Calculated properties

ordered AlP₀.₇₅As₀.₂₅ (Amm2, orthorhombic) / MACE-MPA-0 (machine-learned potential) / Voigt–Reuss–Hill shear modulus 42.40 GPa / E_VRH 110.7 GPa / maximum phonon frequency at Γ (simulation cell) 405.3 cm⁻¹ / Poisson's ratio (Voigt–Reuss–Hill average) 0.305 / Vickers hardness (empirical model) 6.402 GPa / polycrystalline longitudinal sound velocity 7.493 km/s
BaSrTiMnO6 (Pmmm) / MACE-MPA-0 (machine-learned potential) / Voigt–Reuss–Hill shear modulus 93.38 GPa / E_VRH 231.0 GPa / maximum phonon frequency at Γ (simulation cell) 613.1 cm⁻¹ / mixing energy relative to Sr₂TiMnO₆ and Ba₂TiMnO₆ in the P4/mmm structure 3.169 meV atom⁻¹
ordered Si₀.₅Ge₀.₅ (P1̄, triclinic), B dopant on a Si site (B_Si) (next to 1 Ge and 3 Si), 1 in 16 / PBEsol / unit-cell parameter a 3.877 Å / b lattice parameter 6.746 Å / c 6.746 Å / doped-site bond distance d_avg, averaged over the 4 nearest neighbours 2.079 Å / ΔV/V (per-atom volumes) -2.893 %
ScInN2, (11-20) film, about 8 Å thick ({110} on the underlying cubic axes), with Sb for the outermost N / HSE06 (remark: doubtful: this k-mesh is coarse for a metal) / work function Φ 4.05 eV
Ti₃W₃Al₂C₄ (P3̄m1, trigonal) / PET-OMat-S (machine-learned potential) / formation energy -0.39 eV atom⁻¹
SrLuCuS₃ (Cmcm, orthorhombic), neutral Cu monovacancy (V_Cu), 36-atom cell, from the pure elements / PBEsol / energy of formation 1.21 eV
TaW₂MoS₈ (P6̄m2, hexagonal) / PBE+D3(BJ) / density of states N(E) averaged over approximately E_F ± 0.4 eV 0.174 states/eV per atom
BiSbSTe₂ (R3m, rhombohedral), 2D slab, 1 layer / PBE+D3(BJ) / directionally averaged hole effective mass (harmonic mean) 0.281 m0
BN (boron nitride) (P6̄m2, hexagonal), 2D slab, 3 layers / SCAN / theoretical E_g^dir 5.075 eV [experimental value: BN (hexagonal (layered), P63/mmc): smallest direct gap = 6.42 eV (film, 300 K, photocurrent excitation spectroscopy)]
ordered Al₀.₅Ga₀.₅Se, 2D slab / PET-MAD-S 1.6 (machine-learned potential) (remark: doubtful: the cell and its end members may not have kept one structure) / E_mix (reference: GaSe and AlSe sheets of the same type) -16.38 meV atom⁻¹
Cs₃KAg₂SbBi (Pm, monoclinic) / PET-MAD-S 1.6 (machine-learned potential) / formation energy -0.46 eV atom⁻¹
Mn3NiTe4 (P2/m) / PBEsol / density of states N(E) averaged over approximately E_F ± 0.4 eV 0.679 states/eV per atom / spin polarisation near the Fermi level -5.26 % / largest atomic spin magnetic moment 4.013 Bohr magnetons
MgCd₂Pb₃O₆ (Imm2, orthorhombic) / r2SCAN+rVV10 / directionally averaged hole effective mass (harmonic mean) 1.052 m0
L11 NiCu(112̄0) slab (R3̄m, rhombohedral), 3.7 Å film / BLYP / density of states N(E) averaged over approximately E_F ± 0.2 eV 0.979 states/eV per atom / spin polarisation near the Fermi level -48.63 % / largest atomic spin magnetic moment 0.577 Bohr magnetons
TiGe₃As₄O₂ (P1, triclinic) / PBE / mean atomic volume 22.9 Å3/atom
Al₈As₃PSb₄ (I4̄m2, tetragonal) / PET-MAD-S 1.6 (machine-learned potential) / Voigt–Reuss–Hill shear modulus 33.60 GPa / E_VRH 84.75 GPa / maximum phonon frequency at Γ (simulation cell) 368.9 cm⁻¹ / mixing energy relative to Al₂AsSb and Al₂PSb in the P4̄m2 structure 1.106 meV atom⁻¹ / Poisson's ratio (Voigt–Reuss–Hill average) 0.261 / Vickers hardness (empirical model) 5.074 GPa